Simulation summary

With r2SCAN meta-GGA, we obtain for ZnO in F-43m (-2.4% uniaxial strain along [110], other dimensions held) (remark: without LO-TO splitting) an ω_max(Γ) of 414 1/cm. Measurements on ZnO (P63mc) find a highest zone-centre phonon of 552 cm⁻¹ (the silent B1 mode, at 10 K, by inelastic neutron scattering, on a single crystal). With GAM, we obtain for Li3VSe2Te2 in Cmm2 (remark: without LO-TO splitting) an ω_max(Γ) of 390 1/cm. Calculations on HfSb2 in P4/nmm, No. 129 (+2.25% shear strain between [110] and [001]) with DFT (PBEsol) (remark: without LO-TO splitting) yield an ω_max(Γ) of 206 1/cm. Calculations on Sn3SiGe4 in Cm, No. 8 (+1.5% uniaxial strain along [001]) with r2SCAN meta-GGA (remark: without LO-TO splitting) yield an ω_max(Γ) of 342 1/cm.